First-principles data

When Ca2LuSbO6 in C2/m is calculated with MACE-MPA-0 (machine-learned potential), the lowest zone-centre optic mode frequency (negative when imaginary) is 69.56 1/cm. When ZnInAsSe in R3m (under biaxial strain of +1.5% in the (0001) plane) is calculated with WC, the strain energy is 3.724 meV atom⁻¹ and the avg. in-plane stress (+ = tension) is 1.675 GPa. In the lab, ScOF (P21/c) shows a = 5.167, b = 5.147, c = 5.248 Å (experimental cell quoted from Mater. Res. Bull. 14, on the paper's own axes). When monoclinic scandium oxyfluoride in P2_1/c (under biaxial strain of +2% in the (001) plane) is calculated with DFT (r2SCAN), the lattice constant a is 5.287 Å, the cell length b is 5.262 Å, the c is 5.204 Å, the ρ is 3.738 g/cm3, the average distance from each atom to its closest neighbor is 2.114 Å and the smallest first-neighbour distance of fluorine is 2.156 Å. We ran HSE06+D3 on HgN3 in P21/c and found that its calculated minimum direct band gap is 3.624 eV. We ran hybrid DFT (HSE06) on MgZn3SeSTe2 in Cm and found that its E_form is -0.87 eV atom⁻¹. We ran BEEF-vdW on La2Ir5PtCd in Cm and found that its density of states N(E) averaged over approximately EF ± 0.2 eV is 0.925 states/eV per atom. When LaCo2Ga2 in P4/nmm is calculated with DFT (PBEsol), the density of states N(E) averaged over approximately EF ± 0.2 eV is 0.652 states/eV per atom, the arithmetic mean of the Voigt and Reuss shear moduli is 36.65 GPa, the aggregate Young's modulus Y (VRH) is 99.62 GPa, the elastic stiffness c11 is 175.8 GPa, the elastic stiffness c12 is 76.20 GPa and the elastic stiffness c13 is 98.38 GPa. We ran hybrid DFT (HSE06) on Rb2KAu3Sb2 in R-3m and found that its calculated band-gap energy is 1.65 eV. When VAu2 in Cmcm (uniaxially strained by -4.5% along [100], zero transverse strain) is calculated with hybrid DFT (HSE06) (remark: doubtful), the net magnetic moment μ is 0.00 μB/atom. When LuNi2 Laves phase in Fd-3m is calculated with hybrid DFT (HSE06), the lowest zone-centre optic mode frequency (negative when imaginary) is 106.6 1/cm. When Ru2Co3Ni in Pm is calculated with DFT (PBEsol), the E_form is 0.11 eV atom⁻¹. When SrMnSb in P4/nmm (at 4.5 GPa) is calculated with SevenNet-l3i5 (machine-learned potential), the atomic volume is 23.9 A^3/atom.